## cubic InHf3C (space group No. 221)
r²SCAN results
volume: 18.2 Å³ per atom

## AgHg2Pt3Se6 (space group P-3m1)
r²SCAN results
volume: 21.7 Å³ per atom

## tetragonal Sc2Ba3O6 (space group No. 139)
r²SCAN results
volume: 16.8 Å³ per atom

## monoclinic Pt3Sr2O8 (space group No. 12)
r²SCAN results
volume: 14.1 Å³ per atom

## tetragonal RuMnAs (space group No. 129)
r²SCAN results
volume: 15.9 Å³ per atom
experiment: RuMnAs (P-62m): volume 14.76 Å³/atom (diffraction)

## tetragonal Ag2Na2KCl5 (space group No. 139)
r²SCAN results
volume: 23.4 Å³ per atom

## tetragonal BiLiCs2O4 (space group No. 82)
r²SCAN results
volume: 20.4 Å³ per atom

## triclinic Na2K2Se3S3 (space group No. 1)
r2SCAN+rVV10 results
volume: 25.2 Å³ per atom

## trigonal VTa2N3 (space group No. 143)
r²SCAN results
volume: 10.7 Å³ per atom

## rhombohedral HfH (space group No. 160)
r²SCAN results
volume: 12.2 Å³ per atom

## RaTeI (space group P4bm)
r2SCAN+rVV10 results
volume: 41.9 Å³ per atom

## trigonal NaTaB2O6 (space group No. 147)
HSE results
volume: 13.6 Å³ per atom

## rhombohedral Bi2Pb4Se (space group No. 166)
vdW-DF-cx results
volume: 32.2 Å³ per atom

## LiGa2 (space group Immm)
r²SCAN results
volume: 17.1 Å³ per atom

## Li2MgCd (space group Fm-3m)
r²SCAN results
volume: 18.5 Å³ per atom

## AlB2P3O12 (space group C2)
r²SCAN results
volume: 10.5 Å³ per atom

## orthorhombic Nb2NaKO6 (space group No. 44)
r²SCAN results
volume: 12.7 Å³ per atom

## orthorhombic Ni3Sr2KN3 (space group No. 47)
r²SCAN results
volume: 17.9 Å³ per atom

## LiHCO2·H2O (space group Amm2)
vdW-DF3-opt2 results
volume: 9.7 Å³ per atom

## orthorhombic RuUB4 (space group No. 65)
r²SCAN results
volume: 10.2 Å³ per atom

## tetragonal BaLi2CsCl5 (space group No. 123)
r2SCAN+rVV10 results
volume: 26.3 Å³ per atom

## hexagonal AlCuY (space group No. 189)
r²SCAN results
volume: 19.0 Å³ per atom

## trigonal Sn6LiTe2 (space group No. 164)
GGA-PBEsol results
volume: 27.6 Å³ per atom

## Ge2TeI2 (space group P-3m1)
r2SCAN+rVV10 results
volume: 31.8 Å³ per atom